compound & symmetry & functional & volume per atom [A^3/atom] & experimental value \\
\hline
tetragonal Nb$_{5}$Ge$_{3}$ & - & revTPSS & 16.4 & - \\
zinc-blende GaP & F-43m & DFT-r2SCAN & 20.2 & volume = 20.24 Å³/atom (diffraction) \\
sillenite-type TiBi$_{12}$O$_{20}$ & - & DFT-HSE06 & 16.3 & volume = 16.09 Å³/atom (293 K, diffraction) \\
olivine dicobalt silicate & - & revPBE & 11.0 & volume = 10.51 Å³/atom (55 K, diffraction) \\
monoclinic Pb$_{2}$RbCl$_{5}$ & P2$_{1}$/c, no. 14 & MS2 & 28.4 & - \\
orthorhombic palladium(II) iodate & Pbca, no. 61 & DFT (LDA) & 13.3 & volume = 14.76 Å³/atom (293 K, diffraction) \\
L12 Rh$_{3}$Nb & - & SCAN & 14.3 & volume = 14.43 Å³/atom (diffraction) \\
alpha-Mg3Bi2 & P-3m1 & BEEF-vdW & 29.4 & - \\